According to GFN1-xTB (tight binding), NaCl-type indium(III) arsenide has a V/N of 19.5 Å³ per atom. Measurements on InAs (F-43m) find a volume of 27.79 Å³/atom (diffraction).
At the WC level, Pt2SeTe3 (P1) shows a N(E) within ~0.4 eV of E$_F$ of 0.349 states/eV per atom.
According to PW91, a 2D form of Se$_4$SnZr has a N(E) within ~0.2 eV of E$_F$ of 0.196 states/eV per atom.
According to GGA-PBE, rhombohedral HgMgSeTe (R3m) has a c$_{33}$ of 59.37 GPa, a c$_{44}$ of 11.31 GPa, a Poisson's ratio ν$_H$ in the Hill approximation of 0.337, a polycrystalline longitudinal sound velocity of 3.158 km s⁻¹, a speed of sound (shear waves, polycrystal) of 1.565 km s⁻¹ and a Debye temperature from elastic wave velocities of 164.9 K.
According to SCAN, PtNi5Ge2Si4 (Pm) (remark: doubtful: it includes the strain energy of another functional's geometry) has an enthalpy of formation of -0.40 eV atom⁻¹.
According to LDA, tetragonal CHfNZr (P4/mmm) has a theoretical bandgap energy of 0.00 eV.
At the SevenNet-0 (machine-learned potential) level, PbSrZrSnO6 (F-43m) (remark: without LO-TO splitting) shows an ω$_{max}$(Γ) of 780 cm^-1.
At the PBE+D3(BJ) level, rhombohedral Mo$_2$O$_{11}$Ta$_2$ (R-3m) (ε_[11-20] = +2.25%, uniaxial) shows a V/N of 15.7 Å³ per atom.
According to MACE-MPA-0 (machine-learned potential), orthorhombic CN$_3$Nb$_4$ (Pmm2) has an energy relative to the Fmm2 ordering of -5.512 meV atom⁻¹.
According to GGA-PBE, Li2PbIn (P4/mmm) (remark: without LO-TO splitting) has an ω$_{max}$(Γ) of 280 cm^-1.
According to AM05, tetragonal manganese nickel nitride (Mn$_3$NiN) (P-4m2) has a N(E) within ~0.4 eV of E$_F$ of 0.964 states/eV per atom and a maximum atom-resolved spin moment of 2.272 μB.
At the SevenNet-0 (machine-learned potential) level, rhombohedral InN$_5$Sc$_3$Y (R3m) shows a c$_{44}$ of 80.43 GPa.
At the GGA-PBE level, orthorhombic O$_4$RuW (Cmmm) (-2% (010) biaxial strain) shows a maximum first-shell O–neighbour separation r$_{max}$ of 2.026 Å and a relative change in the (010) interplanar spacing of 0.788 %.
At the HSE06@PBE level, paraelectric LN (R-3c) (at 20 GPa) shows a theoretical bandgap energy of 4.68 eV. Measurements on LiNbO3 (R3c) at ambient pressure find a band gap of 4.19 eV (ultraviolet reflectivity).
According to LDA, rhombohedral GeMg$_2$O$_6$Si (R3) (remark: doubtful: it includes the strain energy of another functional's geometry) has an enthalpy of formation of -2.79 eV atom⁻¹.
At the SCC-DFTB (tight binding) level, hexagonal diamond silicon ((0001)-plane biaxial strain: -2.25%, cell clamped out of plane) shows a softest optical mode frequency at q = 0 (negative if unstable) of 121.4 cm^-1.
According to AM05, rock-salt zirconium mononitride (Fm-3m) (+0.75% (001) biaxial strain) has a N(E) within ~0.2 eV of E$_F$ of 0.329 states/eV per atom, an average Fermi velocity of 10.25 10⁵ m/s, a total energy per atom referenced to zero strain of 2.403 meV atom⁻¹ and a mean biaxial stress (tension positive) of 4.636 GPa.
At the GGA-PBEsol level, rhombohedral Al$_2$N$_5$Sc$_2$Y (R3m) shows a lattice parameter a of 3.114 Å, a c of 38.05 Å, a density ρ of 4.721 g/cm^3, an average nearest-neighbor distance of 2.178 Å, a shortest center-to-vertex distance in the Sc coordination polyhedron of 2.216 Å and a maximum first-shell Sc–neighbour separation r$_{max}$ of 2.223 Å.
At the GGA-PBE level, trigonal Cu$_2$Ru$_4$Ta$_3$Ti$_3$ (P-3m1) (remark: doubtful: the average over energy may be far from the value at the Fermi level itself, and can even change the other way) shows a N(E) within ~0.4 eV of E$_F$ of 0.621 states/eV per atom.
According to PET-OMat-S (machine-learned potential), ZnO (P42/mnm) (-2.25% uniaxial strain along [100], other dimensions held) has a total energy per atom referenced to zero strain of 2.937 meV atom⁻¹ and a uniaxial tensile stress (negative in compression) of -3.169 GPa.
According to SevenNet-l3i5 (machine-learned potential), rhombohedral C$_5$Nb$_8$ (R-3m) has a c$_{44}$ of 79.90 GPa, a Poisson's ratio ν$_H$ in the Hill approximation of 0.302, a polycrystalline longitudinal sound velocity of 6.330 km s⁻¹, a speed of sound (shear waves, polycrystal) of 3.371 km s⁻¹ and a Debye temperature from elastic wave velocities of 469.4 K.
According to Stillinger-Weber (force field), trigonal SeTeZn$_2$ (P3m1) has a G$_H$ of 32.74 GPa, a VRH Young's modulus of 86.18 GPa, a c$_{11}$ of 132.4 GPa, a c$_{12}$ of 63.33 GPa, a c$_{13}$ of 49.16 GPa and a c$_{33}$ of 118.8 GPa.
According to GGA-PBE, trigonal CrN$_3$TaTi (P3m1) (remark: doubtful) has a density ρ of 9.292 g/cm^3, an average nearest-neighbor distance of 2.097 Å, a lattice parameter a of 3.009 Å, a c of 14.72 Å and an average distance from the Ta site to its 6 nearest neighbors of 2.182 Å.
At the GGA-PBE level, tetragonal Cu$_2$NPPb (P4/mmm) shows a lattice parameter a of 3.898 Å, a c of 5.391 Å, a density ρ of 7.686 g/cm^3, an average nearest-neighbor distance of 2.260 Å, a shortest center-to-vertex distance in the Cu coordination polyhedron of 1.949 Å and a maximum first-shell Cu–neighbour separation r$_{max}$ of 1.949 Å.